Calculations on Na4SeS3 (P3m1) with HSE06 yield a calculated band gap of 2.12 eV.

With HSE06, we obtain for the (100) surface of BaIn2Ir4Sn4 (I-42m) (10.6 Å film) a calculated band gap of 0.00 eV.

With r2SCAN, we obtain for a (311) film of AuAl2 (about 13 Å thick) a calculated band gap of 0.00 eV.

Calculations on the (010) surface of NaHClBr (Cm) (4.4 Å thick layer) with GW (G₀W₀@r2SCAN) (remark: doubtful) yield a calculated band gap of 8.99 eV.

Calculations on BaAl2B2O7 (R32) with PBEsol yield a calculated band gap of 4.72 eV. Experiment gives BaAl2B2O7 (R32) an optical gap of 6.19 eV.

Calculations on β-ZnMoO4 with PBEsol yield a calculated band gap of 2.16 eV. Experiment gives it a band gap of 3.22 eV (wolframite).

With mBEEF, we obtain for Sr2Ca2MgIn3 (R3m) a calculated band gap of 0.00 eV.

Calculations on the (0001) surface of MgIn2As2 (P63/mmc) (8.6 Å film) with HSE12s yield a calculated band gap of 0.00 eV.

With AM05, we obtain for Ti4Ge2AlPb (P2/m) a calculated band gap of 0.00 eV.

Calculations on a sheet of CaGe2As2 (R-3m) (3 layers) with MS-PBEl yield a calculated band gap of 0.00 eV.

Calculations on the (10-10) surface of Sc2ZrAl6 (P6/mmm) (19.9 Å thick layer) with r2SCAN yield a calculated band gap of 0.00 eV.

Calculations on the (001) surface of Fe2Pt2Pd5 (C2/m) (7.8 Å film) with r2SCAN yield a calculated band gap of 0.00 eV.

Calculations on the (11-20) surface of Li4SrAs2 (R-3m) (10.9 Å thick layer) with HISS yield a calculated band gap of 1.81 eV.

Calculations on CdHgS2 (R3m) with SCAN yield a calculated band gap of 0.36 eV.

Calculations on the (110) surface of Hf2Au3 (I4/mmm) (9.8 Å film) with HISS yield a calculated band gap of 0.00 eV.

With HSE06, we obtain for a film, in (001) orientation, of HfCoAl2 (around 13 Å in thickness, indices relative to the ordered structure's axes) a calculated band gap of 0.00 eV.